Experimentally, O2Rb2Zn (P21/c) has a volume of 21.15 Å³/atom (diffraction). Calculations on O2Rb2Zn (P21/c) with DFT-r2SCAN yield a V/N of 21.0 Å3/atom.
With DFT-r2SCAN, we obtain for As2CHf4N (P-3m1) a resistivity–mean free path product along the worst axis of 32.5 ×10⁻¹⁶ Ω m².
With DFT-r2SCAN, we obtain for CrCuMn2N (P-4m2) a magnetic moment of 0.00 μB/atom.
With DFT-r2SCAN, we obtain for LaScGe (I4/mmm) a G-modulus of 43.0 GPa, a tensile modulus of 106 GPa, a Poisson's ratio ν of 0.23, a crystallographic density D_x of 5.45 g/cc, a bulk modulus of elasticity of 64.6 GPa and an A_U of 0.22.
Calculations on InMg (I41/amd) with DFT-r2SCAN yield a minimum Mg–In interatomic distance of 3.13 Å.
With DFT-r2SCAN, we obtain for B4Hf2Mn5 (Fmmm) a Fermi-level DOS including spin-orbit effects of 0.46 per eV per atom and an atomisation energy per atom including spin-orbit effects of 5.17 eV per atom.
Calculations on Np2O2Cl4F (C2/m) with r2SCAN+U yield a magnetic moment of 0.56 μB/atom.
With DFT-r2SCAN, we obtain for HfZr5Pd6 (C2/m) a plasma frequency of 3.28 eV, a root mean square (RMS) electron velocity on the Fermi surface of 3.40 ×10⁵ m/s, a bulk resistivity × electron mean free path of 17.1 ×10⁻¹⁶ Ω m², a smallest principal plasma frequency of 2.38 eV, a highest plasma frequency ω_p in any direction of 3.95 eV and a ρλ along the most favorable axis of 11.9 ×10⁻¹⁶ Ω m².